According to HSE06, scandium aluminate (ScAlO₃) (space group P6₃/mmc) has a calculated Eg^dir of 4.955 eV.
According to TASK, Fe₃ZnCd₂ (space group P4/mmm) has a total magnetic moment per atom of 1.40 μ_B/atom.
At the PBEsol level, Ag3Te6BrCl2 (space group P1) (at 1.5 GPa) shows a V/N of 26.6 Å³ per atom.
At the r2SCAN level, Pd3CoPtNi5 (space group Pm) shows a V/N of 12.6 Å³ per atom.
According to r2SCAN, HgSn₃TeSe₃ (space group Amm2) has a V/N of 27.8 Å³ per atom.
According to HSE06, Au2MnGeSe4 (space group I-42m) has an E_form of -0.32 eV atom⁻¹.
At the HSE12 level, PbSbSe2I (space group C2/m) (at 6 GPa) shows a calculated Eg^dir of 1.650 eV.
At the PBEsol level, CsAgO2 (space group Cmcm) shows a calculated Eg^dir of 1.420 eV.
According to r2SCAN, zinc-blende cadmium sulfide (shear strain of +1.5% between the [110] and [001] directions) has a directionally averaged hole effective mass (harmonic mean) of 0.351 m_e, a strain energy of 0.461 meV atom⁻¹ and a shear stress τ of 0.387 GPa. In experiments on unstrained CdS (P63mc), the hole mass is 0.8 m_e (300 K).
At the HSE12 level, Cu2ZnGeTe4 (space group I-4) (+1.5% uniaxial strain along [001]) shows a calculated Eg^dir of 0.965 eV.
At the PBEsol level, delafossite ScCuO₂ (space group R-3m) (+3% biaxial strain parallel to (11-20)) shows a calculated Eg^dir of 2.165 eV. Measurements on unstrained ScCuO2 (3-layer polytype, R-3m) find an optical gap of 3.88 eV (powder, UV-vis absorption spectra).
At the r2SCAN level, NbRuFeIn (space group F-43m) (+3% biaxial strain parallel to (001)) shows a theoretical density of 9.656 g/cm^3, a mean NN distance of 2.732 angstrom, a distance from indium to the closest atom in its first coordination shell of 2.732 angstrom, a d_max from In to its first coordination shell of 2.732 angstrom and a strain perpendicular to the (001) plane of -2.291 %.
According to HSE06, VCo₂Pb (space group Fm-3m) (remark: doubtful: the cell isn't fully relaxed) has a minimum optical phonon frequency ω_min at the Γ point (imaginary modes negative) of -204.9 cm^-1.
At the r²SCAN+D3(BJ) level, perfluoronaphthalene (C₁₀F₈) (pressurized to 1 GPa) shows a d_max from C to its first coordination shell of 1.433 angstrom and a relative volume change of -7.040 %.
At the r²SCAN+D3(BJ) level, C₄H₄N₆S₅ (space group P2₁/c) shows a directionally averaged hole effective mass (harmonic mean) of 1.924 m_e.
According to v2-sregTM, TaNbMn₂Cr₂ (space group Imm2) (keeping the TaNbV₂Cr₂ lattice) has a calculated energy gap of 0.00 eV.